First-principles data

At the HSEsol level, YAlCO (#166) shows a theoretical min. direct gap of 1.932 eV. According to RS-DDH, α-quartz SiO₂ has a theoretical min. direct gap of 10.45 eV. In experiments on SiO2 (P42/mnm), the optical gap is 8.75 eV (single crystal, 290 K, optical absorption threshold). At the r2SCAN50 level, ordered In₀.₇₅Ga₀.₂₅P₀.₇₅As₀.₂₅ (#6) (-2.25% (001) biaxial strain, out-of-plane dimension fixed) shows a theoretical min. direct gap of 3.725 eV. At the SOGGA11 level, Tl₃TaSe₄ (#217) (at the lattice parameters of Tl₃TaS₄) shows a theoretical min. direct gap of 3.061 eV. According to DFT (r2SCAN), Li₇O₂I₃ (#139) has a theoretical min. direct gap of 4.913 eV. At the HSE03 level, Ba₃Ca₃Bi₂SbH₃ (#155) (at 8 GPa) shows a theoretical min. direct gap of 0.670 eV. According to hybrid DFT (HSE06), KInW₂O₈ (#164) (at the lattice parameters of RbInW₂O₈) has a theoretical min. direct gap of 6.288 eV. At the DFT (r2SCAN) level, SnO₂ (#12) shows a theoretical min. direct gap of 1.891 eV. Experimentally, SnO2 (P42/mnm) has a band gap of 3.5 eV (n-type electrode). At the DFT-PBEsol level, ordered Cd₀.₂₅Mg₀.₇₅O (#160) shows a theoretical min. direct gap of 1.138 eV. At the DFT (r2SCAN) level, MgZn2O3 (P3m1) (+3% biaxial strain in the (0001) plane, other dimensions held) shows a theoretical min. direct gap of 1.653 eV. Experiment gives MgZn2O3 (alloy, P63mc) a band gap of 3.99 eV (film, optical transmission). According to HISS+SOC, RbKAgRhH₆ (#156) has a theoretical min. direct gap of 3.669 eV. At the hybrid DFT (HSE06) level, Au₂ZnSnS₄ (#121) shows a theoretical min. direct gap of 0.382 eV and a hole eff. mass (directional harmonic avg.) of 0.169 mₑ. According to DFT-PBEsol, Sr₂CdBi₂ (#36) (at the lattice parameters of Sr₂CdSb₂) (remark: doubtful: the gap is so narrow that the bands may be crossed or inverted) has a theoretical min. direct gap of 0.112 eV. At the r2SCANh level, SrClI (#156) shows a theoretical min. direct gap of 5.344 eV. According to DFT (r2SCAN), CsNaHgS2 (I-4m2) has a theoretical min. direct gap of 1.275 eV. According to HSEsol, ordered In₀.₈Al₀.₂P₀.₂As₀.₈ (#44) (+2% [100] uniaxial strain) has a theoretical min. direct gap of 0.934 eV, a ΔE vs. the undeformed cell of 2.928 meV/atom and a longitudinal stress in uniaxial tension (+) or compression (−) of 1.791 GPa. At the DFT-PBEsol level, ordered Cs₀.₂K₀.₄Na₀.₄H (#12) shows a theoretical min. direct gap of 2.574 eV. At the mBJ level, W2Se3Te (P3m1) (+1.5% biaxial strain in the (0001) plane) shows a theoretical min. direct gap of 0.914 eV. According to TM, wolframite-type MgWO₄ (#13) has a theoretical min. direct gap of 3.382 eV. As measured, it has a band gap of 4.95 eV (77 K, excitation threshold of thermally stimulated luminescence). According to r2SCAN0, MgSnSe₂ (#166) has a theoretical min. direct gap of 1.666 eV. At the DD-r2SCANH level, LiSrBi (#129) shows a theoretical min. direct gap of 1.359 eV. At the PBE0 level, 3R-MoS₂ (#160) (-1% [11̄00] uniaxial strain) shows a theoretical min. direct gap of 3.078 eV. At the rVV10 level, BiAlSe₃ (#160) shows a theoretical min. direct gap of 0.732 eV. At the TASK level, TeO3 (R-3c) (at 4 GPa) shows a theoretical min. direct gap of 2.577 eV. According to PBE0, NaHS (I4/m) (+2.4% biaxial strain in the (001) plane) has a theoretical min. direct gap of 4.637 eV. According to hybrid DFT (HSE06), ordered Ge₀.₁₂₅Si₀.₈₇₅ (#156) (at the lattice parameters of SnSi₇) has a theoretical min. direct gap of 1.358 eV. According to HSE12+SOC, Ag₂SiSe₃ (#44) has a theoretical min. direct gap of 0.944 eV. According to DFT (LDA), BaSBr (Immm) has a theoretical min. direct gap of 2.338 eV. According to hybrid DFT (HSE06), CsBaCO₃F (#187) (remark: doubtful: two programs disagree under PBEsol) has a theoretical min. direct gap of 5.872 eV. According to hybrid DFT (HSE06), SrTiF₆ (#166) has a theoretical min. direct gap of 6.761 eV. At the TASK level, Cd3ZnSe3Te (Cm) (at 1.5 GPa) shows a theoretical min. direct gap of 1.842 eV. At the DFT-PBEsol level, B₄PAsSb₂ (#160) shows a theoretical min. direct gap of 1.009 eV.